DFT-LDA run on AlGe2O6Ta (space group Fm-3m) finished: directional harmonic mean hole mass ⟨1/m_h*⟩⁻¹ = 0.408 m_e
HSE06 hybrid DFT run on MoS10Ti2W2, 2D form, on the lattice of Nb2W2MoS10 finished: ionization energy = 6.51 eV
MACE-MPA-0 (machine-learned potential) run on Cu2TiSnO6 (space group R3) finished: atomic volume = 11.2 Å3/atom
r²SCAN+rVV10 run on cubic perovskite NdAlO3 (space group Pm-3m), on the lattice of GdAlO3 finished: highest spin moment of any atom = 2.714 μB
r²SCAN+SOC run on Pd2Pt (space group Cmcm) (remark: doubtful) finished: near-Fermi-level density of states (DOS, window half-width ≈ 0.4 eV) = 1.447 states/eV per atom
DFT (PBEsol) run on AlLa2O6Ru (space group P4/mmm), at 7.5 GPa finished: near-Fermi-level density of states (DOS, window half-width ≈ 0.2 eV) = 0.343 states/eV per atom, DOS spin polarization near E_F = -6.32 %
optB88-vdW run on PdPtTe4 (space group C2/m), +0.8% biaxial strain in the (001) plane finished: near-Fermi-level density of states (DOS, window half-width ≈ 0.2 eV) = 0.453 states/eV per atom
r2SCAN meta-GGA run on Ba2Cu3LuO6 (space group P4/mmm), -2.4% biaxial strain in the (001) plane finished: unit cell dimension a = 3.731 angstrom, c = 12.20 angstrom, ρ = 7.201 g cm⁻³, average nearest-neighbour interatomic distance = 2.032 angstrom, smallest first-neighbour distance of barium = 2.704 angstrom, d_max from Ba to its first coordination shell = 2.960 angstrom [experimental value: unstrained Ba2Cu3LuO6 (P4/mmm): a = 3.84, c = 11.841 Å (diffraction)]
PBE+D3 run on BiSb3S6 (space group Cm) finished: atomic volume = 25.0 Å3/atom
MS2 run on GeZrBi2Br2, sheet (remark: doubtful: it includes the strain energy of another functional's geometry) finished: E_form = -0.34 eV/atom
DFT (PBE) run on GaIn2BN4 (space group Cm), at 4 GPa finished: theoretical lowest direct bandgap = 0.398 eV
DFT (PBE) run on CoGa5Hf (space group P4/mmm) finished: atomic volume = 16.2 Å3/atom